thallium rubidium hydride (TlRbH2) (space group #123) was studied in vdW-DF-C09, where its bulk modulus equals 22 GPa.

Within SevenNet-l3i5 (machine-learned potential), rock-salt tin(II) sulfide is found to have a volume of 25.0 Å³/atom. In experiments on it, the volume is 24.39 Å³/atom (diffraction).

Within PBE, scandium yttrium nitride (Sc2YN3) (space group #164) (in the unit cell of Sc2InN3) is found to have a mean distance to the nearest neighbour of 2.283 Å and a mean distance from the Y site to its 6 nearest neighbours of 2.356 Å.

Within MACE-MPA-0 (machine-learned potential), zirconium titanium germanide (ZrTiGe2) (space group #51) ((001)-plane biaxial strain: +1%) (remark: doubtful) is found to have an energy relative to the unstrained cell of 3.068 meV/atom and a mean in-plane stress, positive in tension of 2.673 GPa.

aluminum selenide (Al6Se7) (space group #11) ((100)-plane biaxial strain: -1%) was studied in PBE, where its volume equals 21.4 Å³/atom.

BaCaTi2O6 (space group Amm2) (on the lattice of BaSrTi2O6) was studied in PBE, where its theoretical smallest direct gap equals 2.303 eV.

yttrium scandium aluminum oxide (YScAl2O6) (space group #14) was studied in r²SCAN, where its hole mass (harmonic mean over directions) equals 1.253 m_e.

Within PET-OMat-S (machine-learned potential), AuSbSn2 (space group #164) is found to have a bulk modulus of 39 GPa.